Simulation summary

Task: estimate the OFR2 result for ScZr₂As [Cmcm].
Answer: density of states N(E) averaged over approximately EF ± 0.2 eV 0.965 states/eV per atom

Task: estimate the DFT (LDA) result for As₂S₂Se [R3̄m] (remark: doubtful: the gap is so narrow that the bands may be inverted).
Answer: hole effective mass (harmonic mean over directions) 0.105 m_e

Task: estimate the r2SCAN+D3(BJ) result for CH₃Cl [Cmc2₁].
Answer: calculated electronic band gap 6.1 eV

Experiment gives C2H6Br2SSe (P21/c) a = 6.518, b = 6.895, c = 16.17 Å (single crystal, 100 K, single-crystal X-ray diffraction, on the paper's own axes).
Q: What does r2SCAN+D3(BJ) give for C2H6Br2SSe [P21/c] (at 0.5 GPa)?
A: The a-axis lattice constant is 6.480 Å, the lattice parameter b is 6.887 Å, the c is 15.80 Å, the crystal density is 2.893 g/cm3, the average nearest-neighbor distance is 1.496 Å and the min. C–1NN distance is 1.085 Å.

Task: estimate the TASK result for Ba₂Si₃O₈ [P2₁] ((001) biaxial strain, ε = +1.5%).
Answer: calculated minimum direct band gap 7.258 eV

Q: What does DFT-r2SCAN give for InGa₃N₃Sb [Cm]?
A: The density of states N(E) averaged over approximately EF ± 0.2 eV is 0.478 states/eV per atom.

Task: estimate the vdW-DF result for B₅PBi₂Sb₂ [I4̄m2].
Answer: atomic volume 19 Å³ per atom

Task: estimate the OFR2 result for Pd₆Si [P4/mmm] (pressure: 2 GPa).
Answer: calculated electronic band gap 0.0 eV

Task: estimate the DFT-r2SCAN result for InV₄NiSe₈ [F4̄3m] (remark: doubtful).
Answer: softest optical mode frequency at q = 0 (negative if unstable) -108.0 cm⁻¹

Q: What does PBEsol+U give for tetragonal SrZrO₃?
A: The calculated electronic band gap is 3.6 eV.

Experiment gives unstrained CuAlS2 (chalcopyrite, I-42d) a bulk modulus of 94 GPa.
Q: What does DFT-r2SCAN give for CuAlS₂ [P4₂/m] (lattice fixed to that of CuAlSe₂)?
A: The bulk modulus K is 7 GPa.

Task: estimate the MACE-MPA-0 (machine-learned potential) result for Ge2MgS2Te [P-3m1].
Answer: C44 38.80 GPa, ν_VRH 0.296, longitudinal wave speed cL in a polycrystal 4.730 km s⁻¹, polycrystalline transverse sound velocity 2.545 km s⁻¹ and Debye temperature from elastic wave velocities 301.2 K

Task: estimate the DFT-HSE06 result for Sr₂Cu₂HfSe₅ [C2/m].
Answer: calculated electronic band gap 0.8 eV

Q: What does DFT-r2SCAN give for ZrFe₂Ge [Fm3̄m]?
A: The formation energy per atom is -0.1 eV atom⁻¹.

Q: What does DFT-r2SCAN give for Ni3CuO [Pm-3m]?
A: The bulk modulus K is 196 GPa.

Q: What does B1WC give for BeHg₃Se₂Te₂ [Cmm2]?
A: The calculated electronic band gap is 0.8 eV.